Formula  Symmetry  Case  Functional  Remark  Highest Γ-point phonon frequency [cm⁻¹]  expt.
KCuTe  P4/nmm  -  LDA  without LO-TO splitting  158  -
alpha-Zr  P63/mmc  at 1.5 GPa  PET-OMAD-S (machine-learned potential)  without LO-TO splitting  168  -
NbMoCN  P3m1  -  PET-OMat-S (machine-learned potential)  without LO-TO splitting  584  -
Zr₄Al₂CN  P3̄m1  -  GGA-PBEsol  without LO-TO splitting  587  -
CsAu  Pm3̄m  -3.6% uniaxial strain along [001]  GGA-PBEsol  without LO-TO splitting  62  -
SrWS₄  I4₁/a  -  PET-OMAD-S (machine-learned potential)  without LO-TO splitting  472  -
Cd2MgS3  P3m1  -  GGA-PBEsol  without LO-TO splitting  355  -
TaC2  P6/mmm  on the lattice of TaB2  GGA-PBEsol  without LO-TO splitting  433  -
NiCu₂Al  F4̄3m  -  GGA-PBEsol  without LO-TO splitting  315  -
LaRuGa  P4/nmm  -  GGA-PBEsol  without LO-TO splitting  235  -
zinc-blende ZnS  F4̄3m  +1.2% biaxial strain in the (001) plane  SevenNet-0 (machine-learned potential)  without LO-TO splitting  230  unstrained ZnS (F-43m): highest zone-centre phonon 276.9 cm⁻¹ (inelastic neutron scattering at room temperature)
rutile SnO₂  P4₂/mnm  -0.5% uniaxial strain along [001]  PET-MAD-S 1.6 (machine-learned potential)  without LO-TO splitting  760  unstrained SnO2 (rutile, P42/mnm): highest zone-centre phonon 779.2 cm⁻¹ (powder, Raman)